Calculated properties

orthorhombic Ti6MoCo5 (Immm) was studied in DFT (r2SCAN), where its volume equals 14 Å³ per atom.
orthorhombic TiPd3 (Pmmn) was studied in DFT (r2SCAN), where its volume equals 15 Å³ per atom. Measurements on TiPd3 (Pm-3m) find a volume of 13.94 Å³/atom (diffraction).
G-phase MnAl12 (under an applied pressure of 5 GPa) was studied in DFT-PBEsol, where its volume equals 15 Å³ per atom.
monoclinic Rb2GeBr3Cl2I (Cm) was studied in PET-OMat-S (machine-learned potential), where its volume equals 36 Å³ per atom.
Within DFT (r2SCAN), rhombohedral ordered In0.125Sc0.875N (R-3m) is found to have a volume of 12 Å³ per atom.
monoclinic CuAl6 (C2/m) was studied in PET-OMat-S (machine-learned potential), where its volume equals 16 Å³ per atom.
Ti2Fe2Rh2GaAl (P-4m2) was studied in DFT-PBEsol, where its volume equals 13 Å³ per atom.
Within PET-OMat-S (machine-learned potential), tetragonal WIr5Al4 (P4/mmm) is found to have a volume of 14 Å³ per atom.
tetragonal La2Rh4PdBi3 (P-4m2) was studied in HISS, where its volume equals 22 Å³ per atom.
Ni2AuZn (I4/mmm) (-2.25% biaxial strain in the (001) plane) was studied in r2SCAN-L, where its volume equals 13 Å³ per atom.
Within DFT-PBEsol, tetragonal gadolinium niobate (+2.4% (001) biaxial strain) is found to have a volume of 13 Å³ per atom.
ZrCoSi (Pnma) (-3% biaxial strain in the (100) plane) was studied in DFT (r2SCAN), where its volume equals 14 Å³ per atom.
tetragonal LaCoAuGa2 (P4/nmm) was studied in optPBE-vdW, where its volume equals 20 Å³ per atom.
trigonal SnZn5Te6 (P3m1) was studied in DFT-PBEsol, where its volume equals 30 Å³ per atom.
Within PET-OMAD-S (machine-learned potential), orthorhombic ordered In0.5Al3.5NP3 (Pmm2) (+2.4% [010] uniaxial strain) is found to have a volume of 18 Å³ per atom.
Within DFT-PBEsol, orthorhombic Ta4Co3Ni (Amm2) is found to have a volume of 14 Å³ per atom.
LuCr2AlO6 (R3) was studied in HSEsol, where its volume equals 10 Å³ per atom.
Within DFT (LDA), LaYCu2O4 (P-3m1) is found to have a volume of 16 Å³ per atom.
orthorhombic Y3NbO7 (Cmcm) (+2.4% (001) biaxial strain) was studied in hybrid DFT (HSE06), where its volume equals 13 Å³ per atom.
Within DFT-PBEsol, A15 trivanadium silicide (-1.5% [111] uniaxial strain) is found to have a volume of 12 Å³ per atom. In experiments on unstrained V3Si (Pm-3n), the volume is 13.03 Å³/atom (diffraction).
trigonal CdZn2S3 (P3m1) was studied in MACE-MPA-0 (machine-learned potential), where its volume equals 22 Å³ per atom.
Within DFT-PBEsol, rhombohedral Ga4NAs2P (R3m) (under an applied pressure of 2.5 GPa) is found to have a volume of 19 Å³ per atom.
Within DFT (r2SCAN), LaPt2Sn2 (P4/nmm) is found to have a volume of 23 Å³ per atom.
triclinic C8H6Br4 (P-1) (under an applied pressure of 6 GPa) was studied in r2SCAN+D3(BJ), where its volume equals 11 Å³ per atom. When C8H6Br4 (P-1) at ambient pressure is measured, the volume is 14.70 Å³/atom (100 K, diffraction).
Within PET-OMat-S (machine-learned potential), Co3Ni4 (C2/m) is found to have a volume of 11 Å³ per atom.
Within DFT (r2SCAN), hexagonal zirconium monoxide (+0.5% (0001) biaxial strain) is found to have a volume of 13 Å³ per atom. When unstrained ZrO (Fm-3m) is measured, the volume is 12.33 Å³/atom (diffraction).
Within DFT (r2SCAN), rhombohedral mercuric selenide (HgSe) (R3m) is found to have a volume of 30 Å³ per atom. In the lab, HgSe (F-43m) shows a volume of 28.15 Å³/atom (diffraction).
tetragonal V2Rh2In (I4/mmm) was studied in DFT (LDA), where its volume equals 14 Å³ per atom.
Within PET-OMAD-S (machine-learned potential), tetragonal Zr2MoGe2 (P4/mbm) is found to have a volume of 17 Å³ per atom.
Na2IrF6 (P-31m) was studied in DFT (LDA), where its volume equals 12 Å³ per atom.
BaMgPF (P4/nmm) was studied in DFT (LDA), where its volume equals 21 Å³ per atom.
B2 AgSc (Pm-3m) was studied in DFT (r2SCAN), where its volume equals 20 Å³ per atom. When it is measured, the volume is 19.86 Å³/atom (diffraction).